DFT results

crystal; symmetry; system; theory; remark; theoretical energy band gap [eV]; experiment
sphalerite-type CdTe; -; -; r²SCAN+rVV10; -; 1.17; band gap 1.44 eV (298 K)
BaCuFSe; #129; -; r²SCANh; -; 2.44; band gap 3.0 eV (298 K, bulk sample, undoped)
InO3Tb; #185; -; PBE; 4f levels left out; 2.03; -
OsTe2; #205; at the r2SCAN geometry; HSE06; -; 0.48; -
BiSeI; Pnma; on the r2SCAN+rVV10 structure; r²SCAN0; -; 2.99; band gap 1.29 eV (powder, diffuse reflectance)
aragonite (CCaO3); -; -; HSE06; -; 6.27; -
CdSc2S4; Fd-3m; on the r2SCAN structure; G0W0 from r²SCAN; -; 2.56; band gap 2.3 eV (spinel)
Ge2Na2S6Zn; #9; at the r2SCAN geometry; DD-r²SCANH with spin-orbit coupling; -; 4.26; band gap 3.25 eV
Mn3O8Ta2; #88; at the r2SCAN+U geometry; LC-ωPBE; -; 9.30; -
La2O6S; #15; -; B3LYP; -; 7.04; band gap 5.3 eV (monoclinic)
calcite-type BGaO3; -; -; revPBE+D3; -; 3.99; -
EuGeLi2S4; #121; at the r2SCAN geometry; r²SCAN+U, with Eu²⁺ and U = 5 eV; -; 2.22; band gap 2.54 eV